Calculated properties

NbMoSe4 (Cm), sheet, 3 layers by DFT-PBE → work function Φ 5.54 eV
alpha-germanium selenide, freestanding sheet, 1 layer by HSE06@PBE → valence band maximum below the vacuum level 4.75 eV; vs experiment: GeSe (orthorhombic layered, Pnma): ionisation energy 5.48 eV (XPS)